First-principles data

AlGa2ScN4 [P-4m2], -2% biaxial strain in the (110) plane by optB88-vdW → calculated E_gap 2.23 eV
Pb2Zn2STe2Se [Pm] by TPSSh → calculated lowest direct band-gap energy E_dir 1.612 eV
GeSi2 [I-4m2], -1% biaxial strain in the (001) plane by GFN1-xTB (tight binding) → strain energy 1.777 meV per atom, half-trace of the in-plane stress tensor (compression negative) -1.261 GPa
Pt2Nb [Immm], +0.8% biaxial strain in the (001) plane by r²SCAN (remark: without LO-TO splitting) → highest optical phonon frequency at Γ 186 cm-1
In4SSe3Te2 [R3m], on the lattice of Sb4SSe3Te2 by HSE06+D3(BJ) → density of electronic states g(E) within roughly 0.2 eV on either side of the Fermi level 0.093 states/eV per atom
Na3Ca3AsSb2 [P-62m] by MS1 → hole effective mass (harmonic mean over directions) 0.323 m_0
Nb2HfC2 [R-3m] by r²SCAN → out-of-plane (c-axis) ρλ product 23.72 10⁻¹⁶ Ω m²
K5H4Br [Immm] by PBEsol+D3 → volume 25.1 Å³/atom
niobium disilicide (NbSi2) [Cmcm] by PET-OMat-S (machine-learned potential) → volume 15.1 Å³/atom; vs expt.: NbSi2 (P6222): volume 14.60 Å³/atom (diffraction)
IrLaCa [I4mm] by r²SCAN → orientationally averaged unscreened plasma frequency 2.842 eV, ħω_p,ab 3.248 eV, c-axis Drude plasma frequency 1.770 eV, (ρλ)_avg over directions 27.82 10⁻¹⁶ Ω m², in-plane ρ0 × λ (⊥ c) 21.33 10⁻¹⁶ Ω m², out-of-plane (c-axis) ρλ product 71.13 10⁻¹⁶ Ω m²
Ga3La2Ge [Pmm2] by HSE06 → calculated E_gap 0.00 eV
Al3Ga2P3As2 [Imm2] by PET-OMat-S (machine-learned potential) → Debye temperature from elastic constants 418.6 K